First-principles data

Na2MnO3 (C2/m), double counting: following, kelvin: 600 by PBEsol+DMFT at 600 K → relative DMFT spectral weight of the magnetic ions at the poorer gap edge (taken as 0 for no gap or a gap set by a wide band) 63 %, average long-lived magnetic moment of the Mn atoms from DMFT 3.0 Bohr magnetons
AgFe₂KTe₄ (P2, No. 3) by r²SCAN → cell volume per atom 33.2 Å³ per atom
thiospinel CoRh₂S₄ by r2SCAN linear response, Monte Carlo → AFM transition temperature T_N from linear-response J_ij 262 K [experiment: Néel temperature 418 K (for Co, of the Co moments)]
Ba₅I₃SbSn (Cm, No. 8) by r2SCAN+rVV10 → density 4.84 g/cm³, decomposition energy (negative if stable) 8 meV per atom, cohesive energy 3.71 eV per atom
O₆Pb₃W (P1, No. 1) by r²SCAN → ΔE_f -1.69 eV per atom
AlF₅Zn (Immm, No. 71) by DD-r2SCANH with spin-orbit coupling → calculated band gap 12.00 eV
BeN₂Si (P3m1, No. 156) by r²SCAN → calculated E_g (direct) 4.52 eV
BaHfSeTe₂ (Pnma, No. 62) by r2SCAN+rVV10 → net magnetization 0.00 μB/atom